Q: What does SevenNet-l3i5 (machine-learned potential) give for K2Na2OI2 (I4/mmm)?
A: The stiffness matrix element C44 is 5.26 GPa.

Task: estimate the PBEsol result for the yttrium scandium aluminum nitride Y2Sc2AlN5 (Cm) (ε = -3.6% along [100], all other strain components zero) (remark: doubtful: the gap is so narrow that the bands may be inverted).
Answer: conduction-band effective mass 0.24 mₑ

Task: estimate the PBEsol result for In2O5P (P-1) ((001) in-plane biaxial strain of -1.5%).
Answer: energy relative to the unstrained structure 4.106 meV/atom and ⟨σ_∥⟩ (tension positive) -3.232 GPa

Q: What does TPSS give for the lutetium vanadium chromium oxide Lu2VCrO6 (P4/mmm) (lattice fixed to that of Pr2VCrO6)?
A: The N(E) within ~0.2 eV of E_F is 0.296 states/eV per atom, the spin polarization ratio near the Fermi energy is 70.63 % and the highest spin moment of any atom is 2.665 μB.

Q: What does PBE give for the yttrium scandium nitride Y2Sc3N5 (C2/m) ((001) in-plane biaxial strain of -1.5%)?
A: The unit cell dimension a is 10.80 Å, the cell length b is 3.248 Å, the c is 8.113 Å, the mass density is 5.095 g/cm^3, the nearest-neighbor distance averaged over all atoms is 2.265 Å and the shortest Sc–neighbor distance in the first coordination shell is 2.231 Å.

Q: What does PBEsol give for the potassium silver iron fluoride K2AgFeF6 (Fm-3m)?
A: The net magnetization is 0.50 μB/atom.

Q: What does AM05 give for a nanosheet of NbSSe (in-plane strain: -3%, biaxial) (remark: doubtful)?
A: The workfunction is 5.53 eV.

Task: estimate the r2SCAN result for L12 Pt3Ti (Pm-3m) ((001) in-plane biaxial strain of +2.4%).
Answer: softest optical mode frequency at q = 0 (negative if unstable) 80.54 cm⁻¹

Q: What does r²SCAN+rVV10+SOC give for the tin zinc sulfide SnZnS2 (P-6m2)?
A: The formation enthalpy is -0.57 eV per atom.

Task: estimate the GLLB-SC result for ordered SnS1.5Se0.5 (Ima2).
Answer: conduction-band effective mass 0.39 mₑ

Q: What does PBE give for hafnium(IV) sulfide (Fm-3m)?
A: The energy difference ΔE with respect to the P42/nmc phase is 80.51 meV/atom.

Q: What does r2SCAN give for aluminium ((001) in-plane biaxial strain of -1%)?
A: The mean atomic volume is 15.6 Å³/atom.
In experiments on unstrained Al (Fm-3m), the volume is 16.41 Å³/atom (diffraction).

Q: What does PBEsol give for ordered ZnSn0.5Ge0.5O3 (R3)?
A: The softest optical mode frequency at q = 0 (negative if unstable) is 113.9 cm⁻¹.

Task: estimate the PBE result for the iron arsenide Fe4As (P-43m) (remark: doubtful).
Answer: N(E) within ~0.2 eV of E_F 1.096 states/eV per atom

Q: What does PET-OMat-S (machine-learned potential) give for HgZn5S6 (Pm)?
A: The mean atomic volume is 21.2 Å³/atom.

Task: estimate the PBEsol result for rhombohedral barium metatitanate ((0001) in-plane biaxial strain of -1%) (remark: doubtful).
Answer: hole effective mass m_h* harmonically averaged over directions 1.165 mₑ

Task: estimate the optB88-vdW result for Ba3GeS4 (Pm-3m).
Answer: softest optical mode frequency at q = 0 (negative if unstable) -200.1 cm⁻¹

Q: What does PBE give for ordered Ta0.5Nb0.5 (R-3m)?
A: The mass density is 12.14 g/cm^3, the nearest-neighbor distance averaged over all atoms is 2.916 Å, the unit cell dimension a is 2.916 Å, the c is 15.26 Å and the average nearest-neighbor distance at the 12-coordinate Ta site is 2.983 Å.

Q: What does PBEsol give for NiSbSe4 (P2/m) (+1.5% biaxial strain in the (001) plane)?
A: The mean atomic volume is 21.1 Å³/atom.

Q: What does LDA give for ordered In0.5Ga0.5Sb (P3m1) (remark: doubtful: it includes the strain energy of another functional's geometry)?
A: The formation enthalpy is -0.09 eV per atom.

Q: What does PBEsol give for M-yttrium orthotantalate (C2/c)?
A: The mean atomic volume is 12.1 Å³/atom.
In the lab, YTaO4 (P2/c) shows a volume of 12.21 Å³/atom (diffraction).

Task: estimate the PBEsol result for In2Cu (Fm-3m) (+1.6% uniaxial strain along [001], other dimensions held).
Answer: softest optical mode frequency at q = 0 (negative if unstable) 114.8 cm⁻¹

Task: estimate the LAK result for Sn3MoSe8 (Pmm2) (remark: doubtful: it includes the strain energy of another functional's geometry).
Answer: formation enthalpy -0.08 eV per atom

Q: What does PET-OMat-S (machine-learned potential) give for hcp osmium (under uniaxial strain of +1% in the [11-20] direction)?
A: The mean atomic volume is 14.4 Å³/atom.
Experimentally, unstrained Os (P63/mmc) has a volume of 13.99 Å³/atom (diffraction).